Simulation summary

| crystal | symmetry | system | method | remark | result | measured |
|---|---|---|---|---|---|---|
| FrLiHgS2 | I-4m2 | +2.25% shear strain between [110] and [001] | HSE | - | theoretical band-gap energy 2.06 eV | - |
| hexagonal HgPbSeTe | P-6m2, no. 187 | at the lattice parameters of SnHgSeTe | v2-sregTM | - | density of states within about 0.2 eV of the Fermi energy 0.182 states/eV per atom | - |
| cubic Hf2AgGa intermetallic | Fm-3m, no. 225 | - | PET-MAD-S 1.6 (machine-learned potential) | - | lowest zone-centre optic mode frequency (negative when imaginary) 110.3 cm^-1 | - |
| tetragonal MgHgSe2 (magnesium mercury selenide) | I-42d, no. 122 | - | GGA-PBEsol | - | theoretical direct band gap 0.723 eV | - |
| RbIrS2 | R-3m | - | GGA-PBEsol | - | directional harmonic mean hole mass ⟨1/mh*⟩⁻¹ 0.803 m₀; G_VRH 44.11 GPa; aggregate Young's modulus Y (VRH) 111.2 GPa; elastic modulus C11 181.5 GPa; elastic modulus C12 53.19 GPa | - |
| HfZrB4 | Immm | - | optB86b-vdW | - | E_form -1.06 eV atom⁻¹ | - |
| monoclinic As2Se3 | C2/m, no. 12 | +1.5% strain applied along the [100] axis | rVV10 | - | cell volume per atom 25.3 Å³/atom | unstrained As2Se3 (C2/m): volume 23.13 Å³/atom (diffraction) |
| Ti3Si5C8 | P3m1 | - | HSE | - | theoretical band-gap energy 1.39 eV | - |
| rhombohedral Cs2KCu3As2 (cesium potassium copper arsenide) | R-3m, no. 166 | - | GGA-PBEsol | doubtful | electron band mass 0.54 m₀ | - |
| Cd2OTe | I-42d | - | r²SCAN | - | unit cell dimension a 5.797 Å; cell length c 11.33 Å; ρ 6.430 g/cm^3; average nearest-neighbor distance ⟨dNN⟩ 2.374 Å; smallest first-neighbour distance of oxygen 2.218 Å; longest O bond length in the first coordination shell 2.218 Å | - |
| orthorhombic Al3AsGaP2Sb | Pmm2, no. 25 | - | HSE | - | E_form -0.50 eV atom⁻¹ | - |
| trigonal AlAsIn2P2 | P3m1, no. 156 | - | PET-MAD-S 1.6 (machine-learned potential) | - | bulk modulus 66 GPa | - |